formula, symmetry, system, theory, electron-phonon coupling λ, experimental value
LaRhSi, P213, spin-orbit: if heavy, linear response in r2SCAN, 0.32, -
LaNi5Ge2, Immm, -, linear response in r2SCAN, 0.30, -
PdZnAs, F-43m, -, linear response in r2SCAN, 1.65, -
Nb₂ZrC₃, P-3m1, -, linear response in r2SCAN, 0.82, -
Al₃Mg, Pm-3m, -, linear response in r2SCAN, 0.39, -
Au₂BaGe₂, I4/mmm, -, linear response in r2SCAN, 0.76, -
In₃S₄, R-3m, -, linear response in PBEsol, 0.55, -
Sc3MgZr4Tc16, P3m1, spin-orbit: if heavy, linear response in r2SCAN, 1.45, -
Sc₄Se₃S, R-3m, spin-orbit: if heavy, linear response in r2SCAN, 0.62, -
Zr₃O₂, R-3c, -, linear response in r2SCAN, 0.18, -
ScO, Fm-3m, -, linear response in PBEsol, 1.03, -
Sc₄S₃, Cmmm, -, linear response in r2SCAN, 0.36, -
TiNb2Mo, F-43m, spin-orbit: if heavy, linear response in r2SCAN, 1.48, "TiNb2Mo (alloy, Im-3m): electron–phonon coupling constant 0.55 (by McMillan's formula, McMillan formula from Tc and Debye temperature)"
Ti8CN7, Fm-3m, -, linear response in r2SCAN, 0.63, -
LiB₂C₂, Pnnm, spin-orbit: if heavy, linear response in r2SCAN, 0.80, -
C14 Laves phase ScTc2, P63/mmc, -, linear response in r2SCAN, 1.70, -